First-principles data

barium germanide BaGe₅ (P6/mmm) / DFT (r2SCAN) / ΔEf: -0.12 eV per atom
C₄H₄N₆S₅ (P2₁/c) / r2SCAN+D4 / calculated bandgap energy: 1.25 eV
pseudowollastonite-type SrSiO₃, under biaxial strain of -1% in the (010) plane / DFT (r2SCAN) / V/N: 14.8 A^3/atom; vs experiment: unstrained SrSiO3 (C2/c): volume = 14.87 Å³/atom (293 K, diffraction)
Gd₂CN₂O₂ (P3̄m1) / LDA+U / largest atomic spin magnetic moment: 6.829 Bohr magnetons
barium cadmium oxide Ba₄CdO₅ (I4/m) / MACE-MPA-0 (machine-learned potential) / V/N: 20.2 A^3/atom
intermetallic LaPd₂Al₂ (P4/nmm), under biaxial strain of +1% in the (001) plane / DFT (PBEsol) / wavenumber of the lowest-lying optical phonon at the Brillouin zone centre (negative if imaginary): 48.21 1/cm
intermetallic FeGaSn (Pmmm) / hybrid DFT (HSE06) (remark: not the ground state; doubtful) / electronic density of states near the Fermi level (within about 0.2 eV): 0.401 states/eV per atom / average vF: 7.149 10⁵ m/s
InBPSb (P3m1), -3.6% uniaxial deformation along [11̄00] / DFT (r2SCAN) / elastic strain energy: 12.51 meV atom⁻¹ / uniaxial stress (tension positive): -4.994 GPa
IrMn8 (I4/mmm) / SevenNet-l3i5 (machine-learned potential) (remark: not the ground state; without LO-TO splitting) / highest-frequency Γ mode without LO–TO splitting: 353 1/cm
CsSbTe₂ (R3m), [0001]–[112̄0] shear strain: +1.2% / DFT-LDA / elastic strain energy: 0.360 meV atom⁻¹ / shear stress σs: 0.257 GPa
intermetallic YAu₂GaAl (P4/nmm), under biaxial strain of +1.6% in the (001) plane / DFT (PBEsol) / V/N: 19.5 A^3/atom
Cd2PtO4 (Cmmm) / DFT (PBEsol) / arithmetic mean of the Voigt and Reuss shear moduli: 43.54 GPa / Young's modulus E in the Hill approximation: 115.9 GPa / VRH Poisson's ratio: 0.331 / longitudinal wave velocity of the polycrystalline aggregate: 4.610 km/s / transverse wave speed cT in a polycrystalline solid: 2.317 km/s
Pb2ZrTiO6 (Pmm2), +0.75% biaxial strain in the (001) plane / DFT (PBEsol) / length of lattice vector a: 4.042 angstrom / length of lattice vector b: 8.000 angstrom / c: 4.219 angstrom / density: 7.906 g/cm³ / average nearest-neighbor distance ⟨dNN⟩: 2.040 angstrom / min. Zr–1NN distance: 1.972 angstrom
yttrium aluminum oxide YAlO₃ (Pnma), under biaxial strain of +0.5% in the (001) plane / hybrid DFT (HSE06) / distance from Al to its farthest first-shell neighbor: 1.928 angstrom / lattice strain Δd/d0 of the (001) planes: -0.356 %
potassium hafnium lead oxide KHf₂PbO₆ (C2/c) / mBEEF / calculated bandgap energy: 0.00 eV
Pu3Si2 (P4/mbm) / PET-OMat-S (machine-learned potential) / V/N: 22.5 A^3/atom
barium hafnium telluride Ba₅Hf₄Te₁₃ (I4/mmm) / DFT (r2SCAN) / V/N: 36.5 A^3/atom
magnesium scandium hafnium oxide MgSc₂HfO (P4/mmm) / DFT (r2SCAN) / density: 5.779 g/cm³ / average nearest-neighbor distance ⟨dNN⟩: 2.407 angstrom / length of lattice vector a: 4.488 angstrom
intermetallic Fe₈Co₃Pt₂Ni₃ (Amm2) / PET-OMat-S (machine-learned potential) (remark: without LO-TO splitting) / highest-frequency Γ mode without LO–TO splitting: 287 1/cm
AgBi₂PSe₂ (I4̄m2) / DFT (PBEsol) / ΔEf: 0.08 eV per atom
calcium scandium antimonide CaScSb₂ (I4/mmm) / DFT (PBEsol) / density: 5.048 g/cm³ / average nearest-neighbor distance ⟨dNN⟩: 3.043 angstrom / length of lattice vector a: 4.446 angstrom / c: 21.87 angstrom / ⟨dNN⟩ (Sc site, 8-fold coordination): 3.015 angstrom
intermetallic CaAu₂Sn₇ (I4/mmm), +0.75% uniaxial deformation along [001] / DFT (r2SCAN) / V/N: 26.3 A^3/atom
cadmium iridium fluoride CdIrF₆ (R3̄), constrained to the HgIrF₆ lattice / r2SCAN+D3(BJ) / largest atomic spin magnetic moment: 0.603 Bohr magnetons
calcium copper arsenide CaCu₄As₂ (R3̄m), [112̄0]–[11̄00] shear strain: +2.4% / DFT (PBEsol) / electronic density of states near the Fermi level (within about 0.2 eV): 0.216 states/eV per atom / elastic strain energy: 1.437 meV atom⁻¹ / shear stress σs: 1.226 GPa